Task: estimate the PBEsol result for the (101) surface plane of ordered Ca₂Si₀.₅Ge₀.₅ (P4/mmm, #123) (film 16.4 angstroms in thickness).
Answer: mean NN distance 3.074 Å, vertical distance between the film's topmost and bottommost nuclei 14.36 Å and minimum nearest-neighbour distance 3.058 Å

Q: What does PBE+D3(BJ) give for Hf2SnTe6 (P-3m1)?
A: The a-axis lattice constant is 3.960 Å and the cell parameter along the c axis is 19.68 Å.

Q: What does WC give for the (110) surface of InGa2P3 (Cmc21) (11.6 Å film)?
A: The conduction band minimum below the vacuum level is 3.9 eV.

Q: What does r2SCAN give for a neutral Hf vacancy (site 3 of 3) in Hf2TaNbC4 (C2/m) (32-atom cell, from the pure elements)?
A: The defect formation enthalpy ΔHf is 6.5 eV.

Q: What does PBEsol give for the (110) surface plane of B2 CoFe (film 4.0 angstroms in thickness)?
A: The electronic density of states near the Fermi level (within about 0.2 eV) is 0.789 states/eV per atom, the spin polarisation near the Fermi level is -52.38 % and the largest on-site spin moment is 2.786 μB.

Q: What does PBE+D3(BJ) give for a sheet of GeP (C2/m) (1 layer) (remark: doubtful: the k-mesh, or the interpolation on it, may be too coarse)?
A: The cleavage energy is 0.7 J m-2.

Task: estimate the PBE result for a substitutional indium impurity at the silicon site (next to 3 Ge, 2 Si and 5 W) in W₃GeSi₅ (Fmm2, #42) (1 of 15 replaced) (remark: doubtful: it includes the strain energy of another functional's geometry).
Answer: substitution energy E_sub 2.3 eV

Task: estimate the PBEsol result for a neutral niobium-site vacancy (site 1 of 2) in ordered Ta₀.₂₅Nb₀.₇₅C (P6̄m2, #187) (32-atom simulation cell, with respect to the elemental phases).
Answer: defect formation enthalpy ΔHf 5.2 eV

In experiments on bulk HfO2 (monoclinic, P21/c), the smallest direct gap is 5.61 eV (powder, 300 K, diffuse reflectance).
Task: estimate the HSE06@PBE result for the (001) surface plane of rutile HfO₂ (P4₂/mnm, #136) (film 9.6 angstroms in thickness).
Answer: theoretical direct band gap 5.558 eV

Task: estimate the LDA result for the (112̄0) surface plane of Ga₂Al₂N₃P (P3m1, #156) (film 5.0 angstroms in thickness) (remark: doubtful: it includes the strain energy of another functional's geometry).
Answer: E_surf 1.4 J m-2

Q: What does PBEsol give for the (11-20) surface of ZnGeN2 (R3m) (9.5 Å film)?
A: The mean NN distance is 1.858 Å, the vertical distance between the film's topmost and bottommost nuclei is 8.585 Å and the minimum nearest-neighbour distance is 1.763 Å.

Q: What does HSE06@PBE give for CdHgZn2Se4 (Pm)?
A: The theoretical band gap is 1.1 eV.

Q: What does PBEsol give for the (100) surface plane of ordered AlP₀.₂As₀.₈ (Imm2, #44) (film 6.0 angstroms in thickness)?
A: The mean NN distance is 2.411 Å, the vertical distance between the film's topmost and bottommost nuclei is 4.498 Å and the minimum nearest-neighbour distance is 2.331 Å.

Task: estimate the r2SCAN+D3(BJ) result for a freestanding sheet of MoSeS (C2/m, #12) (1 layer thick).
Answer: VBM depth below vacuum 5.8 eV

Q: What does r2SCAN give for the (111) surface plane of fluorite-type CoSi₂ (film 15.3 angstroms in thickness)?
A: The E_surf is 1.7 J m-2.

Task: estimate the r2SCAN result for ordered PdSe₀.₂₅S₁.₇₅ (R3, #146).
Answer: volumetric mass density 5.695 g/cm3, mean NN distance 2.208 Å, a-axis lattice constant 8.426 Å, cell parameter along the c axis 10.37 Å, average distance from Se to its 4 nearest neighbors 2.466 Å and average distance from S to its 4 nearest neighbors 2.410 Å